brownmillerite In2O5Sr2
functional: DFT-r2SCAN
V/N: 15.7 Å³/atom
experimental value: volume = 15.46 Å³/atom (diffraction)

Na2SnH5F (I4mm)
functional: SCAN
calculated energy gap: 0.69 eV

trigonal Co6MnSc4Ti (P-3m1)
functional: PET-OMat-S (machine-learned potential)
elastic modulus C44: 29.03 GPa
ν_VRH: 0.338
polycrystalline longitudinal sound velocity: 5.487 km/s
transverse sound velocity v_t of the polycrystalline aggregate: 2.714 km/s
Debye temperature from elastic constants: 375.2 K

rhombohedral AgInS2 (R-3m)
functional: DFT-HSE06
V/N: 20.1 Å³/atom
experimental value: volume = 19.76 Å³/atom (diffraction)

KNdO2 (R-3m)
functional: DFT-r2SCAN
V/N: 17.5 Å³/atom

cubic GaRhV6 (Pm-3)
functional: MACE-MPA-0 (machine-learned potential)
formation energy from the elements: -0.26 eV/atom

hexagonal AlC2GeMo4 (P-6m2), under biaxial strain of +1.2% in the (10-10) plane
functional: r2SCAN+rVV10
mean density of states in a window of roughly ±0.2 eV centred on E_F: 0.543 states/eV per atom
energy relative to the unstrained structure: 4.617 meV atom⁻¹
half-trace of the in-plane stress tensor (compression negative): 4.573 GPa

monoclinic Ag2Bi2In (P21/m)
functional: DFT-r2SCAN
remark: doubtful: it includes the strain energy of another functional's geometry
formation energy from the elements: 0.12 eV/atom

monoclinic AlAu8Zn2 (C2/m), under biaxial strain of -1% in the (100) plane
functional: DFT-r2SCAN
maximum first-shell Al–neighbour separation r_max: 3.253 Å
strain perpendicular to the (100) plane: 1.590 %

tetragonal CMn2NiZn (P4/mmm), uud state
functional: DFT-PBEsol
maximum local spin moment: 1.995 Bohr magnetons
relative total energy (ferromagnetic start = 0): 21.23 meV per Mn atom
mean density of states in a window of roughly ±0.4 eV centred on E_F: 0.803 states/eV per atom
DOS spin polarization near E_F: -10.82 %

tetragonal Ba2MnNPt (P4/mmm), under 4 GPa
functional: DFT-PBEsol
remark: doubtful: differences from other cells or methods may come from unequal k-meshes, smearings or other settings
maximum local spin moment: 2.753 Bohr magnetons

monoclinic C2Sc2Ta (C2/c), under biaxial strain of -1% in the (001) plane
functional: r2SCAN-L
mean density of states in a window of roughly ±0.2 eV centred on E_F: 0.368 states/eV per atom